Calculated properties

Compound; Space group; System; Theory; Remark; Result; experiment
KPd2P2; I4/mmm, tetragonal; -; BEEF-vdW; -; volume 22.3 Å³/atom; -
Ti4AuAsO2; P-6m2; -; PBEsol; -; formation energy -1.58 eV/atom; -
Cs4SiCN4; C2/m, monoclinic; -; PBEsol; -; formation energy -0.29 eV/atom; -
BaSr3Zn2; P4mm; -; LDA; -; density of states within about 0.2 eV of the Fermi level 0.793 states/eV per atom; -
HgF (mercury(I) fluoride); I4/mmm, tetragonal; under 2 GPa; HSE06+D3; -; lowest optical phonon at the zone centre (negative if imaginary) 39.98 cm⁻¹; -
Mg2PtAg; P4/mmm, tetragonal; -; r2SCAN; -; "resistivity from phonons at 300 K (in the basal plane) 6.016 μΩ cm; resistivity from phonons at 300 K (along c) 5.731 μΩ cm; electron-phonon coupling constant λ 0.306; electrons' mean free path at 300 K 19.53 nm"; -
alpha-bismuth trioxide; -; -; r2SCAN; -; "shortest distance from O to its first shell of neighbours 2.125 Å; longest distance from O to its first shell of neighbours 2.638 Å"; -
Lu2Zr2Ag; I4/mmm, tetragonal; in the Sc2Zr2Ag lattice; SevenNet-0 (machine-learned potential); -; lowest optical phonon at the zone centre (negative if imaginary) 56.47 cm⁻¹; -
Ag4Pb2S2Te3Se; P1; -; HSE06; -; volume 30.5 Å³/atom; -
TiNbGe; P4/nmm; -; r2SCAN; doubtful; "Drude plasma energy (along c) 2.891 eV; resistivity times mean free path, ρλ (along c) 25.72 10⁻¹⁶ Ω m²"; -
Si; C2/m; +1% uniaxial strain along [100]; r2SCAN; without LO-TO splitting; highest zone-center phonon 541 cm-1; unstrained Si (Fd-3m): highest zone-centre phonon = 521 cm⁻¹ (at room temperature, by Raman spectroscopy)
Zr6AgIn; Pm-3, cubic; -; LDA; -; volume 20.5 Å³/atom; -